First-principles data

When GaTe0.5Se0.5 (alloy, monoclinic, C2/m) is measured, the band gap is 1.8 eV (nanostructure, photoluminescence). Calculations on orthorhombic ordered GaTe0.5Se0.5 (space group Ima2, #46) with HSE06 yield a theoretical band gap of 0.22 eV. Calculations on tetragonal BaCuPSe4 (space group I-4, #82) with PBEsol yield a lowest optical phonon at the zone centre (negative if imaginary) of 28.12 cm⁻¹. With r²SCAN, we obtain for hexagonal CsTiI3 (space group P6_3/mmc, #194) a density of states within about 0.2 eV of the Fermi level of 0.739 states/eV per atom, a spin polarisation near the Fermi level of 99.96 % and a largest spin moment on one atom of 1.353 μB. Calculations on monoclinic Ta3SnO8 (space group P2, #3) with LDA yield a density of states within about 0.4 eV of the Fermi level of 0.377 states/eV per atom. With PBEsol, we obtain for cubic DyLi2Pb (space group Fm-3m, #225) (using the DyPd2Pb cell parameters) a bulk modulus of 45 GPa. Experimentally, unstrained Zr0.5Ti0.5O2 (alloy, Pbcn) has a band gap of 3.65 eV (diffuse reflectance at room temperature). Calculations on orthorhombic ordered Zr0.5Ti0.5O2 (space group Pmmm, #47) (-2.4% [010] uniaxial strain) with PBE0 yield a theoretical smallest direct gap of 4.205 eV. With rev-vdW-DF2, we obtain for monoclinic MnPtSe3S (space group Pm, #6) (parallel (FM) spin order) a net magnetic moment of 0.45 μB per atom. With MACE-MPA-0 (machine-learned potential), we obtain for orthorhombic Ni2AlB2 (space group Cmmm, #65) a lowest optical phonon at the zone centre (negative if imaginary) of 102.1 cm⁻¹. Calculations on hexagonal InBi2 (space group P6/mmm, #191) with LDA (remark: doubtful) yield a mean Fermi velocity of 10.24 10⁵ m/s. With PBEsol, we obtain for monoclinic Al2ZnSnN4 (space group Pm, #6) (using the Sc2ZnSnN4 cell parameters) a hole mass (harmonic mean over directions) of 0.368 m_e, a shear modulus (Hill average) of 73.29 GPa, a Young's modulus (Hill average) of 168.7 GPa, a Poisson's ratio (Hill average) of 0.151 and a longitudinal speed of sound in a polycrystal of 6.348 km/s. Calculations on tetragonal Ti4IrCo (space group P4/mmm, #123) with SevenNet-0 (machine-learned potential) yield a volume of 15.0 Å³ per atom. With PBEsol, we obtain for rhombohedral Al6N5As (space group R3, #146) (+1% biaxial (0001) strain at constant perpendicular cell length) a hole mass (harmonic mean over directions) of 0.754 m_e, an energy relative to the unstrained cell of 2.934 meV/atom and a mean in-plane stress, positive in tension of 3.916 GPa. When C2H4N4 (P21/c) is measured, the volume is 10.71 Å³/atom (200 K, diffraction). With rVV10, we obtain for C2H4N4 (space group P21/c) a volume of 10.3 Å³ per atom. With PET-OMat-S (machine-learned potential), we obtain for trigonal SrRhPdO6 (space group P312, #149) a lowest optical phonon at the zone centre (negative if imaginary) of 116.3 cm⁻¹. With HISS+SOC, we obtain for trigonal Pt2ZnGe2 (space group P-3m1, #164) a volume of 16.6 Å³ per atom. With r²SCAN, we obtain for Hf2GaN (space group P63/mmc) a theoretical band gap of 0.00 eV. With rVV10, we obtain for orthorhombic ordered TiBr2.5I0.5 (space group Amm2, #38) a lowest optical phonon at the zone centre (negative if imaginary) of 45.58 cm⁻¹. With LAK, we obtain for monoclinic C2H4N2O2 (space group P2_1/c, #14) (pressurized to 3 GPa) a hole mass (harmonic mean over directions) of 2.351 m_e. Calculations on CoAu2In2 (space group P3m1) with RPA@PBEsol (remark: doubtful: it includes the strain energy of another functional's geometry) yield a formation energy of -0.01 eV per atom. Calculations on cubic PuRh3 (space group Pm-3m, #221) (under biaxial strain of +3.6% in the (111) plane) with PET-OMat-S (machine-learned potential) (remark: without LO-TO splitting) yield a highest zone-center phonon frequency of 166 cm⁻¹. Calculations on tetragonal USiS (space group P4/nmm, #129) (+2.4% biaxial (001) strain at constant perpendicular cell length) with PET-OMat-S (machine-learned potential) yield an energy relative to the unstrained cell of 19.16 meV/atom and a mean in-plane stress, positive in tension of 6.348 GPa. Calculations on tetragonal Ti2CoN2 (space group I4/mmm, #139) with HSE06 (remark: doubtful) yield a net magnetic moment of 0.15 μB per atom. Calculations on cubic Ti6ZnGa (space group Pm-3, #200) (under biaxial strain of +4.5% in the (001) plane) with LDA yield a density of states within about 0.2 eV of the Fermi level of 1.101 states/eV per atom. Calculations on tetragonal CaRuFeP2 (space group I-4m2, #119) with vdW-DF2 yield a formation energy of -0.72 eV per atom. Experiment gives MgF2 (P42/mnm) a volume of 10.88 Å³/atom (diffraction). With r²SCAN, we obtain for orthorhombic magnesium difluoride (space group Cmce, #64) a volume of 11.9 Å³ per atom. Calculations on rhombohedral IrNi3Ag4 (space group R3m, #160) with r²SCAN (remark: doubtful) yield a volume of 14.4 Å³ per atom. With PBEsol, we obtain for orthorhombic BaTiAs2 (space group Cmcm, #63) a formation energy of -0.95 eV per atom. With r²SCAN, we obtain for IrPtNi2Al4 (space group R-3m) a volume of 13.0 Å³ per atom. Calculations on triclinic C10H8Br2Cl2N2Pd (space group P-1, #2) with vdW-DF-C09 yield a theoretical band gap of 2.37 eV. Calculations on tetragonal Rh2CoGe (space group I4/mmm, #139) (using the Rh2CoPb cell parameters) with AM05 yield a theoretical band gap of 0.00 eV. With r²SCAN, we obtain for tetragonal Ca2V2Ni11Pd (space group I4/mmm, #139) (pressurized to 4 GPa) a theoretical band gap of 0.00 eV. With HSE06+D3, we obtain for monoclinic W2TiS5Te (space group Cm, #8) (under biaxial strain of -1% in the (001) plane) a theoretical smallest direct gap of 0.830 eV, an energy relative to the unstrained cell of 1.700 meV/atom and a mean in-plane stress, positive in tension of -1.202 GPa.